* TiVC [R3m]: MACE-MPA-0 (machine-learned potential) G<sub>H</sub> 33.75 GPa, VRH-averaged elastic modulus E 95.07 GPa, stiffness matrix element C11 305.1 GPa, stiffness matrix element C12 122.7 GPa, stiffness matrix element C13 112.9 GPa, stiffness matrix element C33 259.0 GPa
* RuCuAl<sub>2</sub> [P4/mmm]: PET-OMat-S (machine-learned potential) G<sub>H</sub> 86.48 GPa, VRH-averaged elastic modulus E 218.5 GPa, stiffness matrix element C11 244.8 GPa, stiffness matrix element C12 115.1 GPa, stiffness matrix element C13 103.6 GPa, stiffness matrix element C33 250.2 GPa
* cubic perovskite potassium magnesium trifluoride: PBEsol G<sub>H</sub> 47.93 GPa, VRH-averaged elastic modulus E 118.4 GPa, stiffness matrix element C11 141.7 GPa, stiffness matrix element C12 40.97 GPa, stiffness matrix element C44 46.36 GPa [experimental value: shear modulus = 47 GPa (cubic perovskite), C11 = 138.5 GPa (298 K, ultrasonic pulse superposition), C12 = 44.1 GPa (298 K, ultrasonic pulse superposition), C44 = 49.83 GPa]
* TaHfC<sub>2</sub> [P4/mmm]: PET-MAD-S 1.6 (machine-learned potential) G<sub>H</sub> 158.6 GPa, VRH-averaged elastic modulus E 390.2 GPa, stiffness matrix element C11 442.0 GPa, stiffness matrix element C12 205.2 GPa, stiffness matrix element C13 75.98 GPa, stiffness matrix element C33 570.5 GPa [experimental value: TaHfC2 (alloy, Fm-3m): Young's modulus = 523.8 GPa]
* RuNiSi<sub>4</sub> [P4/mmm]: MACE-MPA-0 (machine-learned potential) (remark: doubtful: it relaxed to a cell whose proportions differ from the given one's by over 8%) G<sub>H</sub> 27.01 GPa, VRH-averaged elastic modulus E 76.91 GPa, stiffness matrix element C11 226.7 GPa, stiffness matrix element C12 122.0 GPa, stiffness matrix element C13 151.0 GPa, stiffness matrix element C33 207.2 GPa
* Mg<sub>3</sub>PbSe<sub>4</sub> [Pm-3m]: PET-OMAD-S (machine-learned potential) G<sub>H</sub> 32.68 GPa, VRH-averaged elastic modulus E 81.61 GPa, highest Gamma-point phonon wavenumber of the calculated cell 167.3 cm⁻¹, formation energy referenced to the Fm-3m phases of PbSe and MgSe 99.54 meV atom⁻¹, isotropic Poisson ratio (VRH) 0.248, longitudinal wave speed c<sub>L</sub> in a polycrystal 4.244 km/s
* ordered InP<sub>0.5</sub>As<sub>0.5</sub> [I-42d]: LDA G<sub>H</sub> 30.66 GPa, VRH-averaged elastic modulus E 79.57 GPa, stiffness matrix element C11 92.02 GPa, stiffness matrix element C12 52.16 GPa, stiffness matrix element C13 52.35 GPa, stiffness matrix element C33 91.81 GPa
* YAlN<sub>2</sub> [P3m1]: PET-MAD-S 1.6 (machine-learned potential) G<sub>H</sub> 42.45 GPa, VRH-averaged elastic modulus E 115.5 GPa, stiffness matrix element C11 198.1 GPa, stiffness matrix element C12 90.38 GPa, stiffness matrix element C13 115.2 GPa, stiffness matrix element C33 211.3 GPa
* tantalum phosphide [Fdd2]: PBEsol G<sub>H</sub> 130.2 GPa, VRH-averaged elastic modulus E 326.3 GPa, isotropic Poisson ratio (VRH) 0.253, longitudinal wave speed c<sub>L</sub> in a polycrystal 5.882 km/s, isotropic aggregate V<sub>S</sub> 3.382 km/s, θ<sub>D</sub>^el 448.9 K
* SrGaGeH [P3m1]: PBEsol G<sub>H</sub> 42.48 GPa, VRH-averaged elastic modulus E 100.3 GPa, stiffness matrix element C11 141.7 GPa, stiffness matrix element C12 32.91 GPa, stiffness matrix element C13 22.49 GPa, stiffness matrix element C33 65.80 GPa
* chalcopyrite CuGaSe2 [I-42d]: PET-OMAD-S (machine-learned potential) G<sub>H</sub> 27.33 GPa, VRH-averaged elastic modulus E 72.17 GPa, stiffness matrix element C11 88.75 GPa, stiffness matrix element C12 56.19 GPa, stiffness matrix element C13 56.03 GPa, stiffness matrix element C33 88.40 GPa
* zinc-blende GaP [F-43m]: PBEsol G<sub>H</sub> 53.55 GPa, VRH-averaged elastic modulus E 132.8 GPa, stiffness matrix element C11 135.2 GPa, stiffness matrix element C12 59.79 GPa, stiffness matrix element C44 67.72 GPa, isotropic Poisson ratio (VRH) 0.239 [experimental value: shear modulus = 55.3 GPa (isotropic average of measured elastic constants), Young's modulus = 140 GPa, C11 = 141.2 GPa (single crystal, 300 K), C12 = 62.53 GPa (single crystal, 300 K), C44 = 70.5 GPa (cubic, single crystal), Poisson's ratio = 0.31 (single crystal)]
* HfTaVC2 [R3m]: PET-OMAD-S (machine-learned potential) G<sub>H</sub> 130.6 GPa, VRH-averaged elastic modulus E 323.5 GPa, stiffness matrix element C11 396.9 GPa, stiffness matrix element C12 99.43 GPa, stiffness matrix element C13 117.3 GPa, stiffness matrix element C33 395.7 GPa
* YScIn2N4 [P4mm]: PET-OMat-S+D3(BJ) (machine-learned potential) G<sub>H</sub> 106.9 GPa, VRH-averaged elastic modulus E 264.5 GPa, stiffness matrix element C11 308.1 GPa, stiffness matrix element C12 64.47 GPa, stiffness matrix element C13 117.5 GPa, stiffness matrix element C33 294.6 GPa
* TaMo<sub>3</sub> [Cmmm]: PET-OMAD-S (machine-learned potential) G<sub>H</sub> 82.20 GPa, VRH-averaged elastic modulus E 221.3 GPa, isotropic Poisson ratio (VRH) 0.346, longitudinal wave speed c<sub>L</sub> in a polycrystal 5.330 km/s, isotropic aggregate V<sub>S</sub> 2.587 km/s, θ<sub>D</sub>^el 344.6 K
* Sr6SnPbO2 [Fm-3m]: PBE G<sub>H</sub> 34.87 GPa, VRH-averaged elastic modulus E 82.27 GPa, highest Gamma-point phonon wavenumber of the calculated cell 301.8 cm⁻¹, isotropic Poisson ratio (VRH) 0.180, longitudinal wave speed c<sub>L</sub> in a polycrystal 4.122 km/s, isotropic aggregate V<sub>S</sub> 2.576 km/s